DFT results

At the r²SCAN+SOC level, Rh2Cu3 in R-3m (+1% biaxial strain in the (0001) plane) shows a mean atomic volume of 12.7 Å³ per atom.
At the PET-OMAD-S (machine-learned potential) level, orthorhombic In3Ga3SbAs5 in Pmm2 shows a mean atomic volume of 26.4 Å³ per atom.
At the PET-MAD-S 1.6 (machine-learned potential) level, hexagonal Y3Sc3AuSi2 in P-62m shows a mean atomic volume of 23.1 Å³ per atom.
According to TM, hexagonal BaZnSi in P6_3/mmc has a mean atomic volume of 26.0 Å³ per atom. In experiments on it, the volume is 26.90 Å³/atom (diffraction).
At the r²SCAN+D3(BJ) level, TiNbS in P4/nmm shows a mean atomic volume of 16.4 Å³ per atom.
According to r²SCAN, trigonal Cd2OS in P3m1 has a mean atomic volume of 20.5 Å³ per atom.
According to AM05, Ti2NbPt in Fm-3m has a mean atomic volume of 15.5 Å³ per atom.
According to PET-OMAD-S+D3(BJ) (machine-learned potential), rhombohedral BeHgZn2S4 in R3m has a mean atomic volume of 18.7 Å³ per atom.